1. ordered In0.25Sc0.25Al0.5N (P-42m, #111), in the unit cell of InGaAl2N4: hybrid DFT (HSE06) calculated smallest direct gap 4.017 eV
2. Bi2TeSe (P3m1): PBE+D3(BJ) lattice constant a 4.319 Å, lattice constant c 23.13 Å, density 8.329 g/cm³, mean distance to the nearest neighbour 3.016 Å, shortest distance from Bi to its first shell of neighbours 2.907 Å, longest distance from Bi to its first shell of neighbours 3.392 Å
3. SrPd2As2 (I4/mmm, #139): DFT (LDA) lowest optical phonon at the zone centre (negative if imaginary) 28.50 cm⁻¹
4. MgGeAs2 (Pna21, #33): DFT-PBEsol (remark: doubtful) electron effective mass 0.07 m_e
5. LiScVS4 (P2/m, #10): DFT-PBEsol volume 17.6 Å³/atom
6. TeMoO6 (P4/mbm): HSE06@PBE calculated band gap 1.92 eV
7. ordered Ga0.5Al0.5N (P3m1, #156), (11-20) plane strained biaxially by -1%: DFT-PBEsol volume 10.8 Å³/atom
8. Ti6GaBSb (P-6, #174), pressure: 16 GPa: DFT-PBE calculated band gap 0.00 eV
9. AgIn2Ge2 (I41/amd): rSCAN (remark: doubtful) density of states within about 0.2 eV of the Fermi level 0.387 states/eV per atom
10. 4H-SiC, pressure: 10 GPa: GW (G₀W₀@PBE) calculated smallest direct gap 4.316 eV [experimental value: SiC (cubic, F-43m) at ambient pressure: smallest direct gap 6.0 eV (300 K)]
11. CuSbS2 (C2/m, #12): DFT-PBE mean distance from the Cu site to its 4 nearest neighbours 2.490 Å
12. ordered ZnS0.2Se0.4Te0.4 (R3m, #160): PET-MAD-S 1.6 (machine-learned potential) elastic constant C44 25.02 GPa
13. MnCoAlSi (F-43m, #216): optB88-vdW (remark: doubtful) density of states within about 0.2 eV of the Fermi level 0.683 states/eV per atom
14. MgSnN2 (P3m1, #156), pressure: 5 GPa: hybrid DFT (HSE06) calculated band gap 0.90 eV [experimental value: MgSnN2 (alloy, Fm-3m) at ambient pressure: band gap 2.3 eV]
15. BaSrHf2O6 (P4/mmm), at 5 GPa: DFT-PBE calculated smallest direct gap 4.064 eV
16. Hg2PCl (R3m, #160), in the unit cell of Hg2AsCl: revPBE+D3(BJ) density of states within about 0.2 eV of the Fermi level 0.125 states/eV per atom